First-principles data

Crystal & Space group & System & Method & Remark & Result & expt. \\
\hline
RbBr$_2$Cl & P4/mmm & - & HSE06 & - & calculated minimum direct band gap 2.789 eV & - \\
W$_2$SSe$_3$ & - & 2D slab & r²SCAN & doubtful & VBM depth below vacuum 5.30 eV & - \\
Li2N2S3O3 & C2 & - & LDA & - & calculated electronic band gap 0.28 eV & - \\
hafnium niobium oxide HfNbO₄ & P2₁2₁2 & - & LAK & - & density of electronic states g(E) within roughly 0.4 eV on either side of the Fermi level 0.474 states/eV per atom & - \\
zinc telluride & - & - & GW (G0W0 from PBEsol) & - & calculated minimum direct band gap 1.916 eV & band gap = 2.26 eV (cubic, 300 K) \\
MoWSe$_4$ & - & 2D slab, +2% biaxial strain in its plane & r²SCAN & without LO-TO splitting & top zone-centre optical mode 334 cm⁻¹ & - \\
Ge$_2$SbAsTe$_5$ & P3m1 & +0.8% biaxial strain in the (0001) plane & rev-vdW-DF2 & - & total energy per atom referenced to zero strain 0.937 meV atom⁻¹; average in-plane stress (tensile positive) 0.649 GPa & - \\
magnesium hydride & P4$_2$/mnm & at 16 GPa & PET-MAD-S 1.6 (machine-learned potential) & - & lowest optical-branch frequency at the BZ center (negative for an imaginary mode) -353.3 cm⁻¹ & - \\
NbHf$_3$O$_8$ & Amm2 & -3% uniaxial strain along [010], other dimensions held & PET-OMat-S (machine-learned potential) & - & total energy per atom referenced to zero strain 11.40 meV atom⁻¹; uniaxial stress (tension positive) -11.26 GPa & - \\
ordered Ba₀.₅Ca₀.₅NbO₃ & P4/mmm & - & PBEsol & - & lattice parameter along the a axis 4.033 Å; unit-cell edge length c 8.055 Å; mass density 5.821 g/cm^3; nearest-neighbor distance averaged over all atoms 2.166 Å & - \\
4H-germanium & - & -1.5% biaxial strain in the (10-10) plane & GFN1-xTB (tight binding) & - & lowest optical-branch frequency at the BZ center (negative for an imaginary mode) 40.03 cm⁻¹ & - \\
ferroelectric lithium niobate & R3c & +1.5% biaxial strain in the (0001) plane & RPBE & - & volume per atom 11.7 A^3/atom & unstrained LiNbO3 (R3c): volume = 10.62 Å³/atom (300 K, diffraction) \\
L10 FePt & - & - & PBEsol & - & mass density 15.54 g/cm^3; nearest-neighbor distance averaged over all atoms 2.656 Å; lattice parameter along the a axis 2.687 Å; unit-cell edge length c 3.712 Å; mean bond length between the Pt site and its 12 nearest neighbours 2.667 Å & a = 2.722, c = 3.7 Å; FePt (tetraferroplatinum, P4/mmm): density = 15.07 g/cm³ \\
WSSe & - & 2D slab & HSE06 & doubtful: the step to a band edge, which was taken from another method's bands, may not hold here & calculated electronic band gap 2.45 eV & - \\
PbRbI$_2$Br & Pmmm & at 3 GPa & PBEsol & - & volume per atom 37.5 A^3/atom & - \\
sulvanite-type copper niobium selenide & - & - & LDA & - & calculated minimum direct band gap 1.780 eV & smallest direct gap = 2.45 eV (powder, optical absorption) \\
erbium monosulfide & F-43m & -2.25% biaxial strain in the (001) plane, other dimensions held & PBE & - & nearest-neighbor distance averaged over all atoms 2.654 Å; shortest center-to-vertex distance in the Er coordination polyhedron 2.654 Å; maximum first-shell bond length around erbium 2.654 Å & - \\
cubic SrF2 & Fm-3m & at 8 GPa & PBE & without LO-TO splitting & top zone-centre optical mode 316 cm⁻¹ & SrF2 (fluorite, Fm-3m) at ambient pressure: highest zone-centre phonon = 383 cm⁻¹ (300 K) \\
Al$_2$YLuO$_6$ & Imm2 & - & r²SCAN & - & elastic-constant Debye temperature T$_D$ 615.3 K & - \\
In$_3$P$_2$As & P3m1 & -1% biaxial strain in the (0001) plane & GFN1-xTB (tight binding) & - & total energy per atom referenced to zero strain 1.860 meV atom⁻¹; average in-plane stress (tensile positive) -1.125 GPa & - \\
ordered AlTe₀.₂₅Se₀.₂₅S₀.₅ & P3m1 & - & PBE+D3(BJ) & - & mass density 3.236 g/cm^3; nearest-neighbor distance averaged over all atoms 2.438 Å; lattice parameter along the a axis 3.725 Å; unit-cell edge length c 16.17 Å; mean bond length between the Al site and its 4 nearest neighbours 2.472 Å & - \\
Rh$_3$O$_4$ & Fd-3m & on the lattice of Co3O4 & PBE & - & nearest-neighbor distance averaged over all atoms 1.916 Å; Rh-site bond distance averaged over the first neighbor shell 1.932 Å & - \\
GeSi$_3$C$_3$Sn & P3m1 & -0.75% biaxial strain in the (10-10) plane & GFN1-xTB (tight binding) & - & volume per atom 13.9 A^3/atom & - \\
HgCd$_2$S$_2$Se & P3m1 & - & GLLB-SC & - & conduction-band effective mass 0.07 mₑ & - \\